trigonal Br₆HfNa₂ in P3̄1m
functional: r2SCAN+rVV10
formation energy: -1.69 eV/atom

GdCo2B2 in I4/mmm
functional: r²SCAN
formation energy: -0.48 eV/atom

PtAs2 in Pnnm
functional: r²SCAN
formation energy: -0.56 eV/atom
lab value: PtAs2 (Pa-3): formation enthalpy -175.7 kJ/mol, or -0.6071 eV/atom (powder, 298 K, torsion effusion decomposition pressures)

tetragonal Ga₂MnPt₉ in P4/mmm
functional: r²SCAN
formation energy: -0.47 eV/atom

orthorhombic KO₁₂P₃Zn₄ in Pccn
functional: r²SCAN
formation energy: -2.21 eV/atom

Ag2Cr3TaS8 in P2221
functional: r²SCAN
formation energy: -0.88 eV/atom

monoclinic C₃H₂CuN₇ in P2₁/c
functional: r2SCAN+rVV10
formation energy: 0.14 eV/atom

orthorhombic Ba₂GeTe₅Y in Cmc2₁
functional: r2SCAN+rVV10
formation energy: -1.44 eV/atom

monoclinic AlCa₃Si₃ in C2/m
functional: r²SCAN
formation energy: -0.51 eV/atom

cubic HfNb₂ in Fd3̄m
functional: r²SCAN
formation energy: 0.06 eV/atom

NaAu3Ge in Pa-3
functional: r²SCAN
formation energy: -0.25 eV/atom

triclinic Br₆LiMnNa₂ in P1
functional: r2SCAN+U+rVV10
formation energy: -1.38 eV/atom

Li2CaHfF8 in I-4
functional: r²SCAN
formation energy: -3.86 eV/atom

monoclinic AlInSe₂ in Cm
functional: r2SCAN+rVV10
formation energy: -0.77 eV/atom

CuAl2O4 in P1
functional: r2SCAN+U
formation energy: -2.60 eV/atom
lab value: CuAl2O4 (Fd-3m): formation enthalpy -1824 kJ/mol (powder, DSC of the reaction with CO)

triclinic PtC₄O₂N₂H₁₀Cl₂ in P1̄
functional: r2SCAN+rVV10
formation energy: -0.30 eV/atom

monoclinic NiS₃SnTi in P2₁/m
functional: r²SCAN
formation energy: -0.87 eV/atom

monoclinic AgI₄In₂Li in P2/m
functional: r2SCAN+rVV10
formation energy: -0.62 eV/atom

tetragonal Ni₉VY₂ in P4/mmm
functional: r²SCAN
formation energy: -0.17 eV/atom

tetragonal Br₄Cs₂HfI₂ in I4/mmm
functional: r2SCAN+rVV10
formation energy: -1.76 eV/atom

triclinic Au₂Nb₂Ta₃ in P1̄
functional: r²SCAN
formation energy: -0.04 eV/atom

tetragonal AlCu₃Ge₄La₂ in P4̄m2
functional: r²SCAN
formation energy: -0.58 eV/atom

Sc6BS5 in C2/m
functional: r²SCAN
formation energy: -1.93 eV/atom

orthorhombic CrIn₂O₈Pu in Cmmm
functional: r2SCAN+U
formation energy: -2.11 eV/atom

orthorhombic Ru₄Ta₃Zn in Pmmm
functional: r²SCAN
formation energy: -0.43 eV/atom

orthorhombic Pt₅RhV₂ in Pbam
functional: r²SCAN
formation energy: -0.51 eV/atom

Sr2IrPd3Ge4 in P-4m2
functional: r²SCAN
formation energy: -0.69 eV/atom

monoclinic PdS₄Sn in P2/m
functional: r2SCAN+rVV10
formation energy: -0.38 eV/atom

monoclinic CdO₈Pu₂ in C2/m
functional: r²SCAN
formation energy: -2.04 eV/atom

monoclinic AuBa₈PdPt₂ in P2/m
functional: r²SCAN
formation energy: -0.62 eV/atom

tetragonal Ba₂Pd₃RhSb₄ in P4̄m2
functional: r²SCAN
formation energy: -0.83 eV/atom

Pd8Al2B in C2/m
functional: r²SCAN
formation energy: -0.48 eV/atom